First-principles data

formula; symmetry; system; method; result; measured
PbFeCr4O8; I-4m2; -; PBE+U; "lattice constant a 6.213 Å; lattice constant c 8.853 Å"; -
Na6Sn2S7; C2/c; -; PBE; "lattice constant a 9.576 Å; lattice constant b 10.84 Å; lattice constant c 15.38 Å; density 2.582 g/cm³; mean distance to the nearest neighbour 2.593 Å; β of the conventional cell 105.0 °"; a = 9.395, b = 10.719, c = 15.671 Å (structure determination, on the paper's own axes)
Pb6S5Se; C2/m; P = 2 GPa; r2SCAN; "lattice constant a 18.32 Å; lattice constant b 4.203 Å; lattice constant c 8.407 Å; density 7.814 g/cm³; mean distance to the nearest neighbour 2.946 Å; shortest distance from Pb to its first shell of neighbours 2.930 Å"; -
aluminium niobate; Cmmm; uniaxial [001] strain of +1%; LDA; "lattice constant a 6.332 Å; lattice constant b 6.415 Å; lattice constant c 2.990 Å; density 5.027 g/cm³; mean distance to the nearest neighbour 1.924 Å; shortest distance from Nb to its first shell of neighbours 1.951 Å"; -
CdSnO3; C2/m; -3% biaxial strain in the (001) plane; r2SCAN; "lattice constant a 11.91 Å; lattice constant b 3.167 Å; lattice constant c 6.830 Å; density 7.248 g/cm³; mean distance to the nearest neighbour 2.064 Å; shortest distance from Sn to its first shell of neighbours 1.976 Å"; unstrained CdSnO3 (perovskite type, Pnma): density = 7.615 g/cm³ (X-ray cell volume)
ordered Sn0.25Si0.25Ge0.5; R3m; -; PBEsol; "lattice constant a 4.117 Å; lattice constant c 40.50 Å; density 4.895 g/cm³; mean distance to the nearest neighbour 2.476 Å"; -
silver(I,III) oxide; P21/c; -; PBE; "lattice constant a 5.678 Å; lattice constant b 3.755 Å; lattice constant c 5.582 Å; density 7.185 g/cm³; mean distance to the nearest neighbour 2.073 Å; β of the conventional cell 105.8 °"; density = 7.713 g/cm³ (monoclinic, 298 K, X-ray density)
GeBi2Sb2Te7; P3m1; biaxial ε∥ = +0.5%, (0001) plane; rev-vdW-DF2; "lattice constant a 4.368 Å; lattice constant c 23.70 Å; density 6.901 g/cm³; mean distance to the nearest neighbour 3.060 Å; shortest distance from Sb to its first shell of neighbours 3.037 Å; longest distance from Sb to its first shell of neighbours 3.202 Å"; -
Ga3Nb3N8; Pm; biaxial ε∥ = +2%, (100) plane; PBE; "lattice constant a 8.058 Å; lattice constant b 3.414 Å; lattice constant c 8.408 Å; density 4.870 g/cm³; mean distance to the nearest neighbour 1.940 Å; shortest distance from Ga to its first shell of neighbours 1.916 Å"; -
Ru3Ir5; Amm2; +1.2% biaxial strain in the (001) plane; r2SCAN; "lattice constant a 4.399 Å; lattice constant b 5.522 Å; lattice constant c 9.382 Å; density 18.42 g/cm³; mean distance to the nearest neighbour 2.699 Å; shortest distance from Ir to its first shell of neighbours 2.697 Å"; -
Zn2Sn2C3; R3m; -; PBEsol; "lattice constant a 3.529 Å; lattice constant c 27.90 Å; density 6.690 g/cm³; mean distance to the nearest neighbour 2.103 Å"; -
MgZnSSe; P3m1; +1.2% biaxial strain in the (0001) plane; PBEsol; "lattice constant a 4.050 Å; lattice constant c 6.433 Å; density 3.647 g/cm³; mean distance to the nearest neighbour 2.393 Å; shortest distance from Se to its first shell of neighbours 2.470 Å; longest distance from Se to its first shell of neighbours 2.595 Å"; -